{"formula": "monoclinic ZrO", "sg": "C2/m", "xc": "DFT (PBEsol)", "atomic volume [Å^3/atom]": 13, "experiment": "ZrO (Fm-3m): volume = 12.33 Å³/atom (diffraction)"}
{"formula": "orthorhombic CuSbS", "sg": "Pnma", "case": "(010)-oriented surface, film thickness 5.9 Å", "xc": "DFT (PBEsol)", "ionisation energy [eV]": 4.9}
{"formula": "orthorhombic InAlBP3", "sg": "Imm2", "case": "(010)-oriented surface, film thickness 7.4 Å", "xc": "TASK", "ionisation energy [eV]": 4.8}
{"formula": "tetragonal TiRuIrSn", "sg": "I-4m2", "case": "neutral ruthenium on the titanium site (Ru_Ti), 32-atom host supercell, chemical potentials taken from the elemental phases", "xc": "r2SCAN-L", "remark": "doubtful: it includes the strain energy of another functional's geometry", "E_f [eV]": 2.5}